Computed values

crystal & symmetry & system & theory & result & expt. \\
\hline
scheelite-type lead molybdenum oxide & - & - & PET-OMat-S (machine-learned potential) & volume 16 Å³/atom & volume 14.90 Å³/atom (diffraction) \\
rhombohedral Zr$_2$Ta$_3$ & R$\bar{3}$m, no. 166 & neutral zirconium vacancy, supercell size: 35 atoms, chemical potential limit: Zr-rich & PET-OMat-S (machine-learned potential) & formation energy 0.0 eV & - \\